DFT results

Bi2TeI in R-3m, rhombohedral
functional: rev-vdW-DF2
V/N: 37.6 Å3/atom

NaPd3H2 in Cmmm
functional: isotropic Eliashberg theory in PBEsol
isotropic Migdal–Eliashberg critical temperature: 2.5 K

hexagonal Laves phase YOs2
functional: DFT (r2SCAN)
magnetization M: 0.00 μB/atom

KPtSi in Pnma, orthorhombic
functional: r2SCAN+rVV10, for the best-conducting or the mean polarisation
energy of the first plasmon for the polarisation of highest conductivity or averaged over polarisations: 2.50 eV

chalcopyrite CdGeP2 in I-42d
functional: DFT (r2SCAN)
heat of formation: -0.17 eV/atom
experiment: formation enthalpy = -97.2 kJ/mol

Ti2MoB4 in Pmm2, orthorhombic
functional: DFT (r2SCAN)
ρ_calc: 5.87 g cm⁻³
energy relative to competing phases: 24 meV per atom
cohesive energy: 6.61 eV/atom
total density of states (TDOS) at E_F: 0.15 per eV per atom

Sr3Si2N2 in P21/m, monoclinic
functional: DFT (r2SCAN)
heat of formation: -0.90 eV/atom

NaCaIBr2 in Cmcm, orthorhombic, carriers: both
functional: HSE06 with spin-orbit coupling where it matters
effective mass of electrons: 0.33 m_0

K4H in P-3m1
functional: DFT (r2SCAN)
phonon contribution to the resistivity at T = 300 K along the best-conducting axis: 7.56 uOhm cm
resistivity anisotropy ρ_max/ρ_min: 37.48
ρ_ph(77 K) from Ziman's formula with r2SCAN: 1.39 uOhm cm
r2SCAN phonon-limited TCR at 300 K: 0.43 % per K
Drude mean free time of electrons at 300 K from the r2SCAN functional: 45.2 fs
plasma energy ħω_p (r2SCAN): 3.11 eV

RbCuS4 in C2/c, monoclinic
functional: DFT (r2SCAN)
V/N: 25.3 Å3/atom

Na12Ti2SiS12 in P-421c, tetragonal, gap: HSE06, wavelength: 589, thickness: 500
functional: DFT (r2SCAN)
calculated Kane energy at the minimum direct band gap: 0.16 eV

LiBiOBr2 in P4/nmm, tetragonal
functional: rev-vdW-DF2
V/N: 22.1 Å3/atom

1T-Sc2CCl2 in P-3m1, temperature: 600, doping: 21
functional: DFT (r2SCAN)
electron transport effective mass at 600 K and a carrier density of 10²¹ cm⁻³: 0.74 m_0
n-type Fermi surface complexity factor N_v*K* (10²¹ cm⁻³, 600 K): 3.9
(S²σ)_max for electron doping along the highest-PF axis (CRTA, τ = 10 fs, T = 600 K): 68.8 μW/(cm K²)
m*_cond (p = 10²¹ cm⁻³, T = 600 K): 2.35 m_0
complexity factor N_v*K* for p-type doping of 10²¹ carriers/cm³ at 600 K: 1.7
p-type PF_max (best axis, 600 K, τ = 10 fs): 45.4 μW/(cm K²)

LuSBr in Pmmn, orthorhombic
functional: r2SCAN, of the electrons alone, at long wavelengths
n_max − n_min: 0.266
index of refraction (n): 2.106

ZrMo3 in Pm-3n
functional: r2SCAN+rVV10
ρ_calc: 9.14 g cm⁻³
energy relative to competing phases: 352 meV per atom
cohesive energy: 5.74 eV/atom
total density of states (TDOS) at E_F: 1.00 per eV per atom

TcP2 in Pnnm, orthorhombic
functional: r2SCAN+rVV10
magnetization M: 0.00 μB/atom

Ga(H2PO2)3 in R-3c, rhombohedral
functional: DFT (r2SCAN)
ρ_calc: 1.77 g cm⁻³
cohesive energy: 4.00 eV/atom

CaCuInP2 in P3m1
functional: hybrid DFT (HSE06)
heat of formation: -0.66 eV/atom

CsAsO2 in Pc
functional: hybrid DFT (HSE06)
calculated E_gap: 4.38 eV

LaAcPt2Si2 in P-6m2
functional: DFT (PBEsol)
V/N: 22.5 Å3/atom

Sr2SiS4 in P21, monoclinic
functional: hybrid DFT (HSE06)
calculated E_gap: 4.09 eV
experiment: Sr2SiS4 (P21/m): optical gap = 4.35 eV (roughly, the onset of absorption, at an unstated temperature, by diffuse reflectance, on a powder)

KSbTe2 in R-3m, rhombohedral, temperature: 300, carriers: holes, doping: 19
functional: phonons at Γ and the response to a field (r2SCAN+rVV10)
ε_s (AMSET input): 49.2
effective polar optical phonon energy: 19 meV

IrAl2Ge3 in I4cm, tetragonal
functional: DFT (PBEsol)
heat of formation: -0.13 eV/atom

chalcopyrite lithium indium telluride in I-42d, tetragonal
functional: DFT (r2SCAN)
magnetization M: 0.00 μB/atom

RbSnF3 in Pmmn
functional: hybrid DFT (HSE06)
calculated E_g^dir: 4.72 eV

ZrGeSi in Cmcm, orthorhombic
functional: DFT (r2SCAN)
ρ_calc: 6.06 g cm⁻³
energy relative to competing phases: 6 meV per atom
cohesive energy: 5.39 eV/atom
total density of states (TDOS) at E_F: 0.20 per eV per atom

KCuCdTe2 in I-4m2
functional: r2SCAN+rVV10
V/N: 28.7 Å3/atom

NaPa3O8 in Cmmm
functional: r2SCAN+rVV10
remark: without LO-TO splitting
highest phonon wavenumber at q = 0 (without LO–TO splitting): 674 cm⁻¹

rhombohedral perovskite BiAlO3
functional: vdW-DF-cx
ρ_calc: 8.54 g cm⁻³
energy relative to competing phases: 1 meV per atom
experiment: density = 8.201 g/cm³ (perovskite, from unit-cell volume)

LaRuH3 in Pm-3m, cubic
functional: DFT (r2SCAN)
heat of formation: -0.48 eV/atom

KBe4GeAs2 in P4mm, tetragonal
functional: DFT (r2SCAN)
calculated E_gap: 0.00 eV

YCo2B2 in I4/mmm, tetragonal
functional: r2SCAN, for the best-conducting or the mean polarisation
remark: above a zero of ε1 at 0.91 eV that is too damped to count
energy of the first plasmon for the polarisation of highest conductivity or averaged over polarisations: 14.41 eV